Computed values

LaPd4Al (Cmmm); PBEsol; bulk modulus B: 139 GPa
Mn2PdNiSb2 (R3m), +1% biaxial strain in the (0001) plane; LDA; density of electronic states g(E) within roughly 0.2 eV on either side of the Fermi level: 0.260 states/eV per atom; spin polarization near the Fermi level: 87.73 %; largest single-site spin moment (m_max): 3.918 Bohr magnetons
HfZr2NbSe8 (I4/mmm); MACE-MPA-0 (machine-learned potential); V/N: 23.2 Å³ per atom
hexagonal zinc telluride (P63mc); HSEsol; calculated band gap E_g: 2.06 eV [experiment: ZnTe (P63mc): band gap 2.3 eV (nanostructure, micro-photoluminescence of single nanowires at room temperature)]
Al3Ga3S6TeSe2 (Cm); HSE06; shortest Te nearest-neighbour distance: 2.512 Å; distance from Te to its farthest first-shell neighbor: 2.522 Å
VSiC2 (P3m1); LDA; calculated band gap E_g: 0.00 eV
SrSbS4 (P-1), +3% biaxial strain in the (001) plane; r²SCAN; strain energy E_s: 3.510 meV per atom; mean in-plane normal stress in the tension-positive convention: 0.534 GPa
GdScSi (I4/mmm); PET-OMat-S (machine-learned potential); formation energy per atom: -0.65 eV/atom
Zn2GaSn (Pmma); PBEsol (remark: without LO-TO splitting); highest optical phonon frequency at Γ: 160 cm^-1
NbSn2 (Fddd); optB88-vdW; density of electronic states g(E) within roughly 0.4 eV on either side of the Fermi level: 0.544 states/eV per atom
Ca2ScTaO6 (P4/mmm); MS2 (remark: doubtful: it includes the strain energy of another functional's geometry); formation energy per atom: -3.20 eV/atom
Sn5Si10C (P3m1); MACE-MPA-0 (machine-learned potential); Voigt–Reuss–Hill shear modulus: 27.62 GPa; Young's modulus (Voigt–Reuss–Hill average): 72.39 GPa; second-order elastic constant C11: 92.63 GPa; second-order elastic constant C12: 41.29 GPa; second-order elastic constant C13: 45.43 GPa; second-order elastic constant C33: 131.9 GPa
Sc2CrPd9 (P4/mmm); AM05; total magnetic moment per atom: 0.21 μ_B/atom
barium digermanide (BaGe2) (P6/mmm); HSE06 (remark: doubtful); ⟨v_F⟩: 5.695 10⁵ m/s
CoCuNi4Al8 (P2/m); MACE-MPA-0 (machine-learned potential); formation energy per atom: -0.54 eV/atom
BaNb2O6 (Pmma), +2.4% biaxial strain in the (001) plane, other dimensions held; B3LYP; calculated band gap E_g: 3.44 eV [experiment: unstrained BaNb2O6 (C2221): band gap 3.84 eV (powder, diffuse reflectance)]